First-principles data

| Crystal | Symmetry | Case | Functional | Remark | Result | lab value |
|---|---|---|---|---|---|---|
| orthorhombic Zn3MgS4 | Pmm2, No. 25 | - | DD-PBE0 | - | calculated band gap 3.9 eV | Zn0.75Mg0.25S (alloy, P63mc): band gap 3.95 eV (film, 300 K, optical transmission) |
| trigonal PtAs | P-3m1, No. 164 | - | HSE12s | - | density of states within about 0.2 eV of the Fermi level 0.336 states/eV per atom; mean Fermi velocity 9.972 10⁵ m/s | - |
| EuMgZnAl | F-43m | at 1.5 GPa | mBEEF | - | calculated band gap 0.0 eV | - |
| HfSe3 | P21/m | - | r2SCAN+D3(BJ) | - | lattice constant a 5.398 Å; lattice constant b 3.725 Å; lattice constant c 9.458 Å; density 7.319 g/cm³; mean distance to the nearest neighbour 2.531 Å; β of the conventional cell 97.58 ° | a = 5.379 Å (295 K, powder X-ray diffraction, on the paper's own axes) |
| orthorhombic Sn2Rh4VNb | Cmmm, No. 65 | - | HSE06 | not the ground state | energy of mixing from VRh2Sn and NbRh2Sn in the I4/mmm structure -34.57 meV/atom; Poisson's ratio (Hill average) 0.302; longitudinal speed of sound in a polycrystal 5.654 km/s; transverse speed of sound in a polycrystal 3.011 km/s; elastic Debye temperature 401.1 K | - |
| tetragonal InB4N5 | I-4m2, No. 119 | - | LAK | - | calculated smallest direct gap 2.124 eV | - |
| CuAl4Si | R-3m | - | PET-OMat-S (machine-learned potential) | - | lowest optical phonon at the zone centre (negative if imaginary) 88.78 cm⁻¹ | - |
| orthorhombic nickel germanide | - | +2% uniaxial strain along [001], other dimensions held | r2SCAN+rVV10 | - | calculated band gap 0.0 eV | - |
| trigonal Be5CaAs4 | P-3m1, No. 164 | - | PBEsol | - | calculated smallest direct gap 1.296 eV | - |
| tetragonal AuHf | P4/nmm, No. 129 | - | rSCAN | - | calculated band gap 0.0 eV | - |
| monoclinic Ca4PCl5 | C2/m, No. 12 | +2% uniaxial strain along [100], other dimensions held | r2SCAN | - | static dielectric constant 7 | - |
| orthorhombic CdSrBaBr6 | Imm2, No. 44 | - | HSE06 | - | calculated band gap 3.1 eV | - |
| tetragonal Al4InP3As2 | I-4m2, No. 119 | - | HSE06 | - | elastic Debye temperature 419.8 K | - |
| tetragonal GaPt2TiLa | I-4m2, No. 119 | - | r2SCAN | - | resistivity times mean free path, ρλ (along c) 55.24 10⁻¹⁶ Ω m² | - |
| GaIn4AsN4 | Cm | - | PBEsol | - | density of states within about 0.4 eV of the Fermi level 0.098 states/eV per atom; highest zone-centre vibration of the computed cell 589.0 cm⁻¹; energy of mixing from GaIn4N5 and GaIn4As5 in the Imm2 structure 95.68 meV/atom | - |
| SrMnSn | P4/nmm | - | rev-vdW-DF2+SOC | not the ground state | magnetic moment 1.3 μB/atom | - |
| cubic Zn3PbS4 | P-43m, No. 215 | - | MACE-MPA-0 (machine-learned potential) | - | elastic constant C11 64.81 GPa; elastic constant C12 40.24 GPa; elastic constant C44 -6.57 GPa | - |
| tetragonal RhZr2Mg | P4mm, No. 99 | +1.5% uniaxial strain along [110], other dimensions held | HSE06 | without LO-TO splitting | highest zone-center phonon 280 cm-1 | - |
| ZrWIr6 | P4/mmm | on the lattice of TaWIr6 | r2SCAN | - | resistivity at 300 K 8 μΩ cm | - |
| orthorhombic Al2GaBP4 | Pmm2, No. 25 | - | r2SCAN | - | calculated band gap 1.2 eV | - |
| tetragonal Cu2NbHfSi4 | P4mm, No. 99 | - | r2SCAN | - | density 7.313 g/cm³; mean distance to the nearest neighbour 2.505 Å; lattice constant a 3.613 Å; lattice constant c 8.886 Å; mean distance from the Hf site to its 12 nearest neighbours 2.826 Å | - |
| tetragonal MgSr2BN3 | P4/mmm, No. 123 | - | HSE06 | - | density 3.780 g/cm³; mean distance to the nearest neighbour 1.996 Å; lattice constant a 3.489 Å; lattice constant c 9.107 Å; mean distance from the Mg site to its 6 nearest neighbours 2.717 Å | - |
| LaPdGeN | P4/nmm | - | PBEsol | - | volume 17 Å³/atom | - |
| YTlSe2 | R-3m | - | SevenNet-l3i5 (machine-learned potential) | - | highest zone-centre vibration of the computed cell 168.8 cm⁻¹ | - |